## ordered SnS$_{1.5}$Te$_{0.5}$ (space group No. 164)
optPBE-vdW results
V/N: 26.9 Å³/atom

## Rh (rhodium) (space group No. 166)
DFT-r2SCAN results
V/N: 13.8 Å³/atom
experimental value: Rh (Fm-3m): volume 13.75 Å³/atom (diffraction)